Simulation summary

When Sn2GeSi (space group No. 160) is calculated with DFT-LDA, the wavenumber of the lowest-lying optical phonon at the Brillouin zone centre (negative if imaginary) is 45.35 1/cm. We ran WC on Au3Sr2Ge (space group No. 166) (-1.5% biaxial strain in the (0001) plane) and found that its computed E_g is 0.00 eV. We ran HSE on Li3H2F (space group Immm) and found that its speed of sound (shear waves, polycrystal) is 5.591 km s⁻¹ and its Debye temperature from elastic constants is 910.6 K. When AuTi3 (space group No. 123) (+2% biaxial strain in the (001) plane) is calculated with HSE, the computed E_g is 0.00 eV. Measurements on unstrained AuTi3 (A15, Pm-3n) find a band gap of 0 eV (a metal, no gap). We ran MS2 on SrPb2S3 (space group No. 164) (on the lattice of Ba2SrS3) and found that its computed E_g is 1.50 eV. When EuMg2As2 (space group No. 164) (-1% biaxial strain in the (0001) plane) is calculated with HSE, the V/N is 24.3 A^3/atom. When Sr2HfO4 (space group Pbam) (-3% biaxial strain in the (001) plane) is calculated with HSE, the V/N is 14.2 A^3/atom. When ZnHg3SeTe3 (space group No. 25) (+0.8% biaxial strain in the (001) plane) is calculated with r2SCAN+D4, the V/N is 31.9 A^3/atom. When MoZr3CN3 (space group No. 38) is calculated with GGA-PBEsol, the ΔH_f is -1.33 eV per atom. When Na2CdSnCl6 (space group R3) is calculated with DFT-LDA, the m_h* (harmonic average over directions) is 1.584 m_0. When MnLaSi (space group No. 129) is calculated with r2SCAN+D3(BJ) (remark: without LO-TO splitting), the highest phonon wavenumber at q = 0 (without LO–TO splitting) is 351 1/cm. We ran GGA-PBEsol on LiCsI2 (space group No. 129) (+3% uniaxial strain along [001], other dimensions held) and found that its E_strain is 2.429 meV atom⁻¹ and its σ (uniaxial, tension positive) is 0.611 GPa. When Pt (space group No. 139) is calculated with vdW-DF3-opt1, the computed E_g is 0.00 eV. As measured, Pt (Fm-3m) has a band gap of 0 eV (a metal, no gap). We ran DFT-LDA on Sr2Li3NaSe4 (space group No. 8) and found that its ΔH_f is -1.65 eV per atom. When TiCuGeSi (space group P4/nmm) is calculated with r2SCAN+SOC, the V/N is 14.3 A^3/atom. We ran HSE06+BSE on BaNaSF (space group No. 129) (+3.6% uniaxial strain along [001]) and found that its n(589 nm) with excitonic effects is 2.117. When BiAg3Se4 (space group No. 215) is calculated with r²SCAN (remark: without LO-TO splitting), the highest phonon wavenumber at q = 0 (without LO–TO splitting) is 164 1/cm. When Pb5Ge2Si3 (space group No. 44) is calculated with r²SCAN, the calculated density is 7.010 g/cc, the mean nearest-neighbour (NN) spacing is 2.650 Å, the unit-cell parameter a is 3.828 Å, the unit cell dimension b is 4.088 Å, the lattice parameter c is 38.31 Å and the mean bond length between the Pb site and its 4 nearest neighbours is 3.047 Å. We ran HSE on GaIr2Sr2Ge (space group No. 99) (remark: without LO-TO splitting) and found that its highest phonon wavenumber at q = 0 (without LO–TO splitting) is 235 1/cm. When VMo2WC4 (space group No. 25) is calculated with r²SCAN, the computed E_g is 0.00 eV. We ran vdW-DF-cx on CuMnIr2Mg8 (space group No. 89) (remark: not the ground state) and found that its density of states within about 0.4 eV of the Fermi energy is 0.532 states/eV per atom, its degree of spin polarisation around E_F is -37.51 % and its maximum site-projected spin moment is 3.789 μ_B. We ran HSE on KCsBrI (space group No. 160) and found that its computed direct band gap is 4.782 eV. We ran r²SCAN on AlCoMn2 (space group No. 216) (+3% biaxial strain in the (110) plane) (remark: doubtful: the run may have ended in a false, metastable or unconverged electronic or spin state) and found that its V/N is 13.4 A^3/atom. When Hg3CdMgS5 (space group No. 160) (-4.5% biaxial strain in the (10-10) plane) is calculated with GGA-PBEsol, the wavenumber of the lowest-lying optical phonon at the Brillouin zone centre (negative if imaginary) is 14.83 1/cm. When CuHf2Ge (space group No. 123) is calculated with HSE, the wavenumber of the lowest-lying optical phonon at the Brillouin zone centre (negative if imaginary) is 92.65 1/cm. When ZrSn3Se8 (space group R-3m) is calculated with r2SCAN+D3(BJ), the calculated density is 5.609 g/cc, the mean nearest-neighbour (NN) spacing is 2.707 Å, the unit-cell parameter a is 7.648 Å, the lattice parameter c is 18.92 Å, the average distance from Sn to its 6 nearest neighbors is 2.713 Å and the average distance from Zr to its 6 nearest neighbors is 2.712 Å. We ran HSE on BiSbO3 (space group Pna21) (-1.5% uniaxial strain along [100]) and found that its computed E_g is 3.44 eV. When MgCaSe2 (space group No. 12) is calculated with MACE-MPA-0 (machine-learned potential), the ΔH_f is -1.55 eV per atom. We ran HSE06+D3 on GaInSe2 (space group No. 156) (at 2 GPa) and found that its computed E_g is 1.28 eV. We ran TPSSh on rock-salt AlN (+3.6% shear strain between [110] and [001]) and found that its computed direct band gap is 6.505 eV. When AlN (F-43m) is measured, the smallest direct gap is 5.93 eV (film, spectroscopic ellipsometry). We ran r²SCAN on CdNa2SiSe2Te2 (space group No. 5) (on the lattice of Ag2CdSiSe2Te2) and found that its wavenumber of the lowest-lying optical phonon at the Brillouin zone centre (negative if imaginary) is 28.29 1/cm. When RhLaP (space group No. 109) (-2.4% uniaxial strain along [110]) is calculated with HSE, the density of states within about 0.2 eV of the Fermi energy is 0.383 states/eV per atom, the E_strain is 4.617 meV atom⁻¹ and the σ (uniaxial, tension positive) is -3.142 GPa.